First-principles data

Fe₂Ta₄N [Fd3̄m]
functional: r²SCAN
modulus of elasticity in shear: 134 GPa
modulus of elasticity in tension: 338 GPa
Poisson ratio (ν): 0.27
ρ_calc: 14.4 g/cm^3
bulk modulus B: 241 GPa
elastic anisotropy (universal index): 0.02

FrCl4 [P1]
functional: r2SCAN+rVV10
calculated bandgap energy: 2.43 eV

Ca2In3Ge2 [Cmmm]
functional: r²SCAN
interband imaginary permittivity ε″ at 3 eV: 11
interband imaginary permittivity ε″ at 5 eV: 4.4

CdRb₂H₄ [Pnma]
functional: r²SCAN
mean Rb Bader volume: 29.7 Å^3
mean Cd Bader volume: 24.8 Å^3
mean H Bader volume: 14.7 Å^3

C₅H₆OS [P2₁2₁2₁]
functional: HSE
calculated bandgap energy: 4.51 eV

Ag7Ga5 [C2/m]
functional: r²SCAN
bare conduction-electron plasma energy Ep: 6.20 eV
lowest principal unscreened plasma frequency: 5.89 eV
lowest bulk plasmon energy: 10.95 eV
Q_LSP (−ε′/ε″) at 633 nm: 0.95
opaque-surface solar absorptance α_sol: 21 %
fraction of daylight transmitted by a 10-nm-thick film: 18 %

Cu₂RhLa [Pmmn]
functional: r²SCAN
real permittivity ε′ at 633 nm: 0.40
absorptive part ε2 of the complex permittivity for 633 nm light: 19

ScCo8 [I4/mmm]
functional: r²SCAN
dNN(Co–Co): 2.36 Å
distance between the nearest scandium and cobalt atoms: 2.64 Å

Zn₄AgPt₃Ca₂ [P4̄m2]
functional: r²SCAN
density of states at the Fermi level with spin-orbit coupling: 0.34 per eV per atom

Li2LaPrO2Se2 [P4mm]
functional: r²SCAN
mh (∥ ab): 0.72 m₀
hole effective mass along the c axis: 1.7 m₀

In₂CuIr₂CoTi₂ [P4̄m2]
functional: r²SCAN
bulk modulus K: 182 GPa

YbLaS₃ [Cmcm]
functional: HSE
calculated bandgap energy: 1.65 eV
experiment: YbLaS3 (Pnma): band gap = 1.6 eV (diffuse reflectance)

AuIrZr₆ [I4/mmm]
functional: r²SCAN
color coordinate L*: 83
CIELAB a* (+ red, − green): 0.00
colour coordinate b*: 7
metric chroma C*ab: 7

BiAlAu₅ [P4/mmm]
functional: r²SCAN
formation energy per atom: -0.05 eV per atom

AuSbS3 [P21/c], 121Sb Mössbauer spectrum
functional: r2SCAN+rVV10
Sb Mössbauer shift δ (w.r.t. InSb): -4.64 mm/s
eQV_zz(Sb): 13.17 mm/s
Vzz at the Sb nucleus: -30.0 ×10²¹ V/m²
EFG asymmetry (Sb): 0.19

GaZnPdIr [F4̄3m]
functional: r²SCAN
real permittivity ε′ at 633 nm: -3.2
absorptive part ε2 of the complex permittivity for 633 nm light: 13